DFT results

Crystal  Symmetry  System  Theory  Result  measured
LuPd3Au  P1  -  vdW-DF-cx  density of states within about 0.4 eV of the Fermi level 0.515 states/eV per atom  -
Sc3S2  R-3m, no. 166  -  DFT (LDA)  density of states within about 0.2 eV of the Fermi level 0.986 states/eV per atom  -
Ni2CuSn  P4/mmm, no. 123  at the lattice parameters of Pd2CuSn  LDA (VWN)  net moment 0.00 μB per atom  -
Hf4BC3  Pm-3m, no. 221  uniaxial strain ∥ [111]: +0.8%  PET-MAD-S 1.6 (machine-learned potential)  volume 12.9 Å³ per atom  -
MgNi2  Fd-3m, no. 227  -  WC  computed band gap 0.00 eV  -
HfZrTaSe6  P3m1, no. 156  ε_biax = -0.5% in the (0001) plane  HSE06+D3(BJ)  computed band gap 0.00 eV  -
Sc4As3S  Cmmm, no. 65  at the lattice parameters of Sc4P3S  hybrid DFT (HSE06)  density of states within about 0.2 eV of the Fermi level 0.174 states/eV per atom  -
scandium phosphide  P-6m2, no. 187  -  CHGNet 0.3.0 (machine-learned potential)  volume 19.9 Å³ per atom  ScP (Fm-3m): volume = 18.74 Å³/atom (diffraction)
NbMn2Te6  C2/m, no. 12  ε_biax = -0.8% in the (010) plane  hybrid DFT (HSE06)  computed band gap 0.00 eV  -
D03 Cu3Sn  -  pressurized to 4 GPa  DFT (r2SCAN)  density of states within about 0.2 eV of the Fermi level 0.197 states/eV per atom; mean Fermi velocity 13.11 10⁵ m/s  -
Ti4InN2S  P-6m2, no. 187  -  DFT (r2SCAN)  lattice constant a 3.133 Å; lattice constant c 12.47 Å; density 5.738 g/cm³; mean distance to the nearest neighbour 2.258 Å; shortest distance from Ti to its first shell of neighbours 2.083 Å; longest distance from Ti to its first shell of neighbours 2.133 Å  -
CsCrSe2  R-3m, no. 166  -  DFT (r2SCAN)  lowest optical phonon at the zone centre (negative if imaginary) 59.68 cm⁻¹  -
MgZnMo2N4  P-3m1  -3.6% uniaxial strain along [0001]  r²SCAN+rVV10  computed band gap 0.66 eV  -
Ta2CoCu  I4/mmm  -  r²SCAN+rVV10  energy of formation 0.08 eV per atom  -
MgYAu2  P63/mmc  -  OFR2  volume 20.5 Å³ per atom  -
MgZrPdZn  F-43m, no. 216  -  WC  density of states within about 0.2 eV of the Fermi level 0.507 states/eV per atom; mean Fermi velocity 3.847 10⁵ m/s  -